{"formula": "BaZnO2", "sg": "Cmcm", "xc": "DFT-r2SCAN", "cell volume per atom [Å3/atom]": 15.5, "experiment": "BaZnO2 (P3121): volume 16.84 Å³/atom (diffraction)"}
{"formula": "O2Sr", "sg": "Immm, No. 71", "xc": "DFT-r2SCAN", "cell parameter a [Å]": 4.234, "lattice constant b [Å]": 4.402, "lattice parameter c [Å]": 4.895, "calculated density [g/cc]": 4.354, "nearest-neighbor distance averaged over all atoms [Å]": 1.851, "avg. distance from Sr to its 8 NNs [Å]": 2.563, "experiment": "O2Sr (I4/mmm): density 4.78 g/cm³"}
{"formula": "Br6KNaPbSn", "sg": "R3, No. 146", "xc": "DFT-PBEsol", "elastic constant C33 [GPa]": 22.73, "elastic constant C44 [GPa]": 7.74, "Γ-point frequency of the computational cell's topmost phonon branch [cm-1]": 147.9, "energy of mixing ΔE_mix (reference states: KNaPb2Br6 and KNaSn2Br6, both in space group R3) [meV atom⁻¹]": 1.065, "Poisson's ratio (Voigt–Reuss–Hill average)": 0.383, "longitudinal sound speed in the polycrystalline material [km s⁻¹]": 2.516}
{"formula": "N2Sc2Ti", "sg": "R-3m, No. 166", "case": "in the unit cell of Sc2ZrN2", "xc": "HSE03+SOC", "calculated electronic band gap [eV]": 0.00}
{"formula": "AgCs3K2Sb2", "sg": "R-3m, No. 166", "xc": "DFT-r2SCAN", "static dielectric constant": 12.2}
{"formula": "Bi2BrIMg2S4", "sg": "Cm, No. 8", "xc": "r²SCAN+D3(BJ)-ATM", "remark": "doubtful: it includes the strain energy of another functional's geometry", "energy of mixing ΔE_mix (reference states: MgBiS2Br and MgBiS2I, both in space group C2/m) [meV atom⁻¹]": -2.669}
{"formula": "AgLaSn", "sg": "P63mc, No. 186", "xc": "PBEsol+SOC", "DOS within ~0.2 eV of E_F [states/eV per atom]": 0.188}
{"formula": "ordered Mg0.125Zn0.875O", "sg": "P3m1, No. 156", "case": "ε_biax = +3% in the (0001) plane, all other strains zero", "xc": "DFT-r2SCAN", "elastic strain energy [meV atom⁻¹]": 20.85, "direction-averaged in-plane stress σ_ip (positive for tension) [GPa]": 8.871}
{"formula": "CuZn3Te4", "sg": "P-43m", "xc": "PET-OMat-S (machine-learned potential)", "elastic Debye temperature θ_D [K]": 177.0}
{"formula": "O3Sr2Zn", "sg": "Pnma, No. 62", "case": "(100)-plane biaxial strain: +2%", "xc": "MACE-MPA-0 (machine-learned potential)", "elastic strain energy [meV atom⁻¹]": 4.595, "direction-averaged in-plane stress σ_ip (positive for tension) [GPa]": 2.292}
{"formula": "ZnIn2Se4", "sg": "P-42m", "case": "+2% biaxial strain in the (001) plane", "xc": "DFT-PBEsol", "minimum optical phonon frequency ω_min at the Γ point (imaginary modes negative) [cm-1]": 53.93}
{"formula": "Sc3Pd2Ni", "sg": "P4/mmm", "xc": "DFT-PBEsol", "cell volume per atom [Å3/atom]": 16.7}